SevenNet-l3i5 (machine-learned potential) predicts that AlGaNP (space group P3m1) (biaxial ε_∥ = +0.8%, (0001) plane) has an average volume per atom of 15.6 Å3/atom.

DFT-PBE gives SbNbS4 (space group Cmmm) a ΔE_f of -0.42 eV atom⁻¹.

DFT-PBEsol predicts that Ru5Nb2Ti3 (space group P2/m) (uniaxial [100] strain of -0.8%) has an average DOS within approximately ±0.2 eV of the Fermi level of 0.679 states/eV per atom, a strain energy per atom of 0.897 meV atom⁻¹ and a σ (uniaxial, tension positive) of -2.128 GPa.

DFT-PBEsol gives A-lanthanum oxide (remark: without LO-TO splitting) a highest Γ-point phonon frequency of 439 1/cm. Experiment gives it a highest zone-centre phonon of 408 cm⁻¹ (single crystal, Raman spectroscopy).

PET-OMAD-S+D3(BJ) (machine-learned potential) predicts that InTe (indium monotelluride) (space group R3m) (biaxial ε_∥ = +1.2%, (0001) plane) has a strain energy per atom of 1.650 meV atom⁻¹ and a mean in-plane stress (negative in compression) of 0.694 GPa.

DFT-PBEsol predicts that ordered Hf0.5Ti0.5N (space group P4/mmm) (biaxial ε_∥ = +1%, (001) plane) has an average DOS within approximately ±0.2 eV of the Fermi level of 0.407 states/eV per atom, an average Fermi velocity of 7.425 10⁵ m/s and a mean in-plane stress (negative in compression) of 6.217 GPa.

DFT-PBEsol predicts that cubic BaSnO3 (space group Pm-3m) has an arithmetic mean of the Voigt and Reuss shear moduli of 96.80 GPa, a Hill Young's modulus E_H of 238.9 GPa, an elastic tensor component C11 of 280.3 GPa, an elastic tensor component C12 of 84.37 GPa and an elastic tensor component C44 of 96.04 GPa. As measured, it has a shear modulus of 99.9 GPa (cubic, ceramic) and a Young's modulus of 244 GPa (ceramic, 298 K, 95% dense).

PET-OMAD-S (machine-learned potential) predicts that Ba2YNbO6 (BYNO) (space group Fm-3m) (biaxial ε_∥ = +1%, (111) plane) has an average volume per atom of 15.1 Å3/atom. In the lab, unstrained Ba2YNbO6 (Fm-3m) shows a volume of 14.99 Å³/atom (diffraction).

DFT (LDA) gives Zr2CoNaH11 (space group C2/m) a ΔE_f of -0.30 eV atom⁻¹.

revPBE gives Au3AgO2 (space group R-3m) (biaxial ε_∥ = +1.5%, (0001) plane) a calculated band-gap energy of 0.84 eV.

DFT-PBEsol predicts that Ni2Cu3 (space group C2/m) (-1% uniaxial strain along [100]) (remark: doubtful: the average over energy may be far from the value at the Fermi level itself, and can even change the other way) has an average DOS within approximately ±0.2 eV of the Fermi level of 0.813 states/eV per atom.

DFT-PBE gives CrTi3ZrN5 (space group I4mm) a ρ_calc of 5.878 g cm⁻³, an average nearest-neighbor distance ⟨d_NN⟩ of 2.075 angstrom, an a of 3.065 angstrom, a c-axis length of 21.45 angstrom and an avg. NN distance at the Cr site (6 neighbors) of 2.153 angstrom.

PBE+D3(BJ) predicts that SnO (space group Pmn21) (+3.6% shear strain between [001] and [100]) has a strain energy per atom of 1.784 meV atom⁻¹ and a shearing stress of 0.863 GPa.

DFT-PBE predicts that AuAg (space group P63/mmc) has a ρ_calc of 11.87 g cm⁻³, an average nearest-neighbor distance ⟨d_NN⟩ of 2.774 angstrom, an a of 4.237 angstrom, a c-axis length of 5.488 angstrom and an avg. NN distance at the Ag site (6 neighbors) of 2.805 angstrom.

DFT (LDA) gives cubic niobium carbide an average DOS within approximately ±0.2 eV of the Fermi level of 0.356 states/eV per atom, an average Fermi velocity of 8.269 10⁵ m/s, an arithmetic mean of the Voigt and Reuss shear moduli of 220.5 GPa, a Hill Young's modulus E_H of 542.4 GPa, an elastic tensor component C11 of 748.5 GPa and an elastic tensor component C12 of 127.8 GPa. As measured, NbC (Fm-3m) has a shear modulus of 167 GPa (average shear modulus), a Young's modulus of 580 GPa, a C11 of 620 GPa (rock salt, single crystal) and a C12 of 200 GPa (rock salt, single crystal).

DFT-r2SCAN gives TaFe3Na2O8 (space group C2/m) a maximum local spin moment of 4.120 μ_B.